Calculated properties

Compound, Symmetry, Theory, Result, lab value
Lu2RbCsO4, P-6m2, r2SCAN+rVV10, mass density 7.81 g cm⁻³; energy above the lowest-energy combination of other phases 2 meV atom⁻¹; crystal binding energy relative to isolated atoms 5.72 eV atom⁻¹, -
V2F9, P1, DFT-r2SCAN, mass density 3.20 g cm⁻³; energy above the lowest-energy combination of other phases 15 meV atom⁻¹; crystal binding energy relative to isolated atoms 4.56 eV atom⁻¹, -
PdICl, P2_1/c, r2SCAN+rVV10, volume per atom 27.1 Å³/atom, -
GeS2, Fdd2, DFT-r2SCAN, volume per atom 26.8 Å³/atom, volume 24.82 Å³/atom (diffraction)